Q: What does PBE+D3(BJ) give for MgCuO₂ [Amm2]?
A: The atomic volume is 10.1 Å³/atom.

Measurements on TaCo3 (Pm-3m) find a volume of 12.36 Å³/atom (diffraction).
Q: What does PBEsol give for gamma′-TaCo₃?
A: The atomic volume is 11.5 Å³/atom.

Task: estimate the PBE+D3(BJ) result for ordered In₀.₅Ga₀.₅Te [R3m].
Answer: atomic volume 32.2 Å³/atom

Task: estimate the PBE+D3(BJ) result for ordered Na₀.₅Li₀.₅Te₀.₂₅Se₀.₇₅ [P3m1] (at 0.5 GPa).
Answer: atomic volume 22.5 Å³/atom